{"formula": "Cs₂O₈IBr", "sg": "I4̄m2", "case": "+1% biaxial strain in the (001) plane", "xc": "r2SCAN+D3(BJ)-ATM", "computed smallest direct gap [eV]": 3.340}
{"formula": "CaMg₃Se₄", "sg": "Cm", "case": "at 2 GPa", "xc": "HSE", "computed smallest direct gap [eV]": 2.743}
{"formula": "Mg2Cd3HgS6", "sg": "P3m1", "xc": "HISS+SOC", "computed smallest direct gap [eV]": 2.302}
{"formula": "TlMgCuS₂", "sg": "P2/c", "case": "at 1.5 GPa", "xc": "vdW-DF2", "computed smallest direct gap [eV]": 1.974}
{"formula": "HfS₂", "sg": "R3̄m", "xc": "r2SCAN+D3(BJ)", "computed smallest direct gap [eV]": 2.358}
{"formula": "Si₃Ge₂Sn", "sg": "I4̄m2", "case": "+2.4% uniaxial strain along [001]", "xc": "OFR2", "computed smallest direct gap [eV]": 0.400}
{"formula": "HfPtO₄", "sg": "I4₁md", "case": "on the lattice of GePtO4", "xc": "mBJ", "computed smallest direct gap [eV]": 2.713}
{"formula": "Tl3In2Cl2Br3", "sg": "Cm", "case": "-2.4% biaxial strain in the (001) plane", "xc": "HSE", "computed smallest direct gap [eV]": 2.444, "energy relative to the unstrained cell [meV/atom]": 3.200, "mean in-plane stress, positive in tension [GPa]": -0.587}
{"formula": "wurtzite ZnSe", "sg": "P63mc", "case": "-4.5% biaxial strain in the (10-10) plane, other dimensions held", "observed": "unstrained ZnSe (wurtzite, P63mc): band gap = 2.83 eV (300 K)", "xc": "HISS", "computed smallest direct gap [eV]": 3.296}
{"formula": "B1 CdS", "observed": "CdS (P63mc): band gap = 2.5 eV (298 K)", "xc": "WC", "remark": "doubtful: the gap is so narrow that the bands may be crossed or inverted", "computed smallest direct gap [eV]": 1.579}
{"formula": "Hg2AsI2", "sg": "P-1", "case": "at 8 GPa", "xc": "HSE06+D3(BJ)", "computed smallest direct gap [eV]": 1.861}
{"formula": "Mg₂LuNbO₆", "sg": "R3", "xc": "r2SCAN+rVV10", "computed smallest direct gap [eV]": 4.236}
{"formula": "MgZn₃O₄", "sg": "I4̄2m", "observed": "MgZn3O4 (alloy, P63mc): band gap = 3.83 eV (film, optical absorption)", "xc": "r²SCAN", "computed smallest direct gap [eV]": 1.838}
{"formula": "Tl₂ZrBr₅I", "sg": "I4mm", "case": "on the lattice of Cs2ZrBr5I", "xc": "r2SCAN+rVV10", "computed smallest direct gap [eV]": 2.486}
{"formula": "KBaAs", "sg": "F4̄3m", "case": "on the lattice of KBaP", "xc": "DD-r2SCANH", "computed smallest direct gap [eV]": 2.262}
{"formula": "InCl₂Br", "sg": "C2/m", "xc": "r2SCAN+D3(BJ)", "computed smallest direct gap [eV]": 3.791}
{"formula": "MgBe₂As₂", "sg": "P3̄m1", "xc": "AK13", "computed smallest direct gap [eV]": 2.909}
{"formula": "Rb₂Zn₂OSe₂", "sg": "C2/m", "case": "-1% uniaxial strain along [100]", "xc": "GGA-PBEsol", "computed smallest direct gap [eV]": 1.923}
{"formula": "TaIrGe", "sg": "F-43m", "xc": "HSE", "computed smallest direct gap [eV]": 2.499}
{"formula": "CuGa₃As₂Te₂", "sg": "P4̄m2", "case": "+1% biaxial strain in the (110) plane", "xc": "GW (G₀W₀@r2SCAN)", "computed smallest direct gap [eV]": 0.609}
{"formula": "ZnTe", "sg": "P6₄22", "observed": "ZnTe (F-43m): band gap = 2.26 eV", "xc": "HSEsol", "computed smallest direct gap [eV]": 1.231}
{"formula": "LiK₂BiF₆", "sg": "R3̄", "xc": "HISS", "computed smallest direct gap [eV]": 7.010}
{"formula": "Rb₄Sr₄AsPBi₂", "sg": "I4mm", "xc": "HSEsol", "computed smallest direct gap [eV]": 1.338}
{"formula": "SnSiO₄", "sg": "Cmmm", "case": "-3% biaxial strain in the (001) plane", "xc": "DD-r2SCANH", "computed smallest direct gap [eV]": 6.001}
{"formula": "Cs₂SN₂", "sg": "R3̄m", "xc": "HSE", "computed smallest direct gap [eV]": 2.313}
{"formula": "4H-SnS2", "sg": "P63mc", "observed": "SnS2 (P-3m1): smallest direct gap = 2.88 eV (optical measurement)", "xc": "r2SCAN+rVV10", "computed smallest direct gap [eV]": 1.850}
{"formula": "CaCd2Ga2N4", "sg": "Cm", "xc": "r2SCAN+SOC", "computed smallest direct gap [eV]": 0.504}
{"formula": "SrPb₂O₂I₂", "sg": "C2/m", "case": "+3% biaxial strain in the (001) plane", "xc": "DD-r2SCANH+SOC", "computed smallest direct gap [eV]": 3.854}
{"formula": "CuAu-type CuInS₂", "observed": "CuInS2 (chalcopyrite, I-42d): band gap = 1.55 eV (direct)", "xc": "r²SCAN", "computed smallest direct gap [eV]": 0.324}
{"formula": "ScAs₃S₆", "sg": "R3m", "case": "on the lattice of ScAs3Se6", "xc": "r2SCAN+D3(BJ)", "computed smallest direct gap [eV]": 1.229}
{"formula": "alpha-V₂O₅", "sg": "Pmmn", "case": "+1% biaxial strain in the (001) plane, other dimensions held", "observed": "unstrained V2O5 (Pmmn): smallest direct gap = 2.3 eV (powder, diffuse reflectance)", "xc": "HSE", "computed smallest direct gap [eV]": 3.725}
{"formula": "Cd₃Se₂Te", "sg": "C222", "xc": "r²SCAN", "computed smallest direct gap [eV]": 0.956}